Crystal & Symmetry & System & Functional & Remark & Result & observed \\
\hline
CoGa$_{3}$ & P4$_{2}$/mnm, no. 136 & - & PET-OMat-S (machine-learned potential) & - & volume 16.0 Å³ per atom & volume 15.60 Å³/atom (diffraction) \\
CoIn$_{5}$ & I4/mcm, no. 140 & - & r²SCAN & doubtful: it includes the strain energy of another functional's geometry & energy of formation 0.05 eV per atom & - \\
ordered CaGe$_{0.5}$Si$_{0.5}$N$_{2}$ & I$\bar{4}$, no. 82 & Bi at the Si position, 1 in 4 & revM11 & doubtful & computed widest gap near the Fermi level 5.702 eV & - \\
ScAgCuIn & F$\bar{4}$3m, no. 216 & - & r²SCAN & - & volume 17.7 Å³ per atom & - \\